Calculations on a C interstitial defect (C_{i}) in Pt5Mg (Cmmm) with DFT (r2SCAN) yield a C binding energy (one added atom) of -1.96 eV, a change in cell volume induced by one extra carbon atom of 10.5 Å^3 and a change in total magnetization of the cell upon insertion of one C atom of 0.00 Bohr magnetons. Measurements on CdCu2GeS4 (Pmn21) find a band gap of 2.05 eV (orthorhombic). Calculations on wurtzite-stannite CdCu2GeS4 with HSE06+D3 yield a computed bandgap energy of 1.9 eV. With DFT (r2SCAN), we obtain for η-carbide-type Zn3Ti3O an elongation of the equilibrium morphology of 1, an ECS flatness of 1, a Wulff area ratio A_{hkl}/A_total for the dominant form of 40 %, a weighted surface energy of the Wulff shape of 1.871 J/m², an E_form (5 nm NP) of -0.843 eV atom⁻¹ and a Wulff shape sphericity Ψ of 0.98. With G0W0 with the Bethe-Salpeter equation (from r2SCAN), we obtain for monoclinic Mo2HfO8 (C2/c) a computed G0W0+BSE optical gap of 3.80 eV, a lowest direct exciton energy (G0W0+BSE) of 3.89 eV and a computed electron–hole binding energy counted in the optical gap E_opt of 1.04 eV. Calculations on spinel Ni2GeO4 with HSE06 (on a learned potential's structures, which DFT didn't relax again where its forces were small, with any size correction from that potential's own relaxations, and in HSE06's lattice) yield an E_m (Cu_i, lowest-barrier path, HSE06) of 0.221 eV. With DFT (r2SCAN), we obtain for a (0001)-oriented Ga3ScS6 surface (R3) a specific surface energy of 0.1 J/m². Calculations on the (10-11) surface of CaIr2O6 (P-31m) with DFT (r2SCAN) yield a specific surface energy of 1.1 J/m². With r2SCAN+rVV10, we obtain for PbGeS3 (P2_1/c) a net magnetic moment μ of 0.0 μB per atom. With DFT (r2SCAN), we obtain for Mg2RuGa (P63/mmc) a formation energy of -0.2 eV atom⁻¹. Calculations on LiTiPtAl (F-43m) with r2SCAN+rVV10 yield a theoretical density of 8.12 g cm⁻³, a ΔE vs. competing phases of -143 meV per atom and an atomisation energy per atom of 5.01 eV atom⁻¹. Calculations on Nb2FeO6 (Pbcn) with DFT (r2SCAN) yield a bulk modulus of 160 GPa. Calculations on Zr3TaN4 (Pm-3m) with DFT (r2SCAN) yield an elongation of the equilibrium morphology of 1, an ECS flatness of 1, a Wulff area ratio A_{hkl}/A_total for the dominant form of 81 %, a weighted surface energy of the Wulff shape of 1.66 J/m² and an E_form (5 nm NP) of -1.516 eV atom⁻¹. With DFT (r2SCAN), we obtain for GaAgTe2 (I-42d) (face: (0 0 1)) a proportion of the equilibrium crystal habit covered by {001} faces of 0.0 %. Calculations on Pt3Te2 (R32) with DFT (r2SCAN) yield a theoretical density of 13.12 g cm⁻³, a ΔE vs. competing phases of 42 meV per atom, an atomisation energy per atom of 4.58 eV atom⁻¹ and a DOS at the Fermi level of 0.31 per eV per atom. With DFT (r2SCAN), we obtain for half-Heusler LiMgBi (F-43m) an average volume per atom of 26 Å³ per atom. With r2SCAN+rVV10, we obtain for Ba2GeTe2S2 (P2_1/m) a modulus of rigidity (G) of 16 GPa and an E of 42 GPa. With evGW0, we obtain for Al7Ga24BiN32 (P1) a computed bandgap energy of 2.5 eV. Calculations on Sc2BaF8 (C2) with r2SCAN+rVV10 yield a modulus of rigidity (G) of 25 GPa and an E of 64 GPa. Calculations on Zn3Ni2Th (P6/mmm) with DFT (r2SCAN) yield a bulk modulus of 127 GPa. With DFT (r2SCAN), we obtain for a (10-2)-oriented Ti6BN3 surface (P2_1/m) a specific surface energy of 2.3 J/m². Calculations on Mn3TaHf2 (Pbcm) with r2SCAN+rVV10 (remark: the magnetic order is undecided) yield a maximum local moment m_max of 2.92 Bohr magnetons, a magnetic polarization J of 0.00 T and an absolute spin polarisation at the Fermi level of 0.00 %. Calculations on CsAuSnS3 (C2/m) with r2SCAN+rVV10 yield a computed lowest direct bandgap of 2.00 eV. Calculations on SnAg2Rb2Se4 (C222) with r2SCAN+rVV10 yield a modulus of rigidity (G) of 8 GPa and an E of 21 GPa. Experiment gives Zn2Th (P6/mmm) a volume of 21.23 Å³/atom (diffraction). With r2SCAN+rVV10, we obtain for Zn2Th (P6/mmm) an average volume per atom of 21 Å³ per atom. With DFT (r2SCAN), we obtain for a neutral N vacancy in La5Zr3N8 (R-3m) (N-rich) a defect formation enthalpy ΔH_f of 3.4 eV. Experiment gives Sb (R-3m) a work function of 4.7 eV (single crystal, (100) face). With r2SCAN+rVV10, we obtain for a (100)-oriented simple cubic Sb surface an E_vac − E_F of 4.3 eV. Calculations on Ti5WRe6 (Immm) with DFT (r2SCAN) yield a bulk modulus of 261 GPa. Calculations on the (100) surface of spinel Y2CdS4 (Fd-3m) (atoms: as cut, against: water) with HSE06, as a correction to r2SCAN+rVV10 yield a HSE06 ionization potential of 5.17 eV and an electron affinity (EA) from the HSE06 hybrid functional of 3.07 eV. Calculations on FeMnB2 (Amm2) with DFT (r2SCAN) yield a formation energy of -0.4 eV atom⁻¹. Calculations on Zr3Sc4O12 (P-1) with hybrid DFT (HSE06) yield a computed bandgap energy of 5.8 eV. With r2SCAN+rVV10, we obtain for a neutral In-site vacancy (V_{In}) in BiInBa (P3m1) a total magnetic moment difference (cell with one vacancy minus perfect cell) of 0.00 Bohr magnetons. Calculations on CaTb3Mn4O12 (Pm) with DFT (r2SCAN) yield a theoretical density of 7.02 g cm⁻³ and a DOS at the Fermi level of 0.112 per eV per atom.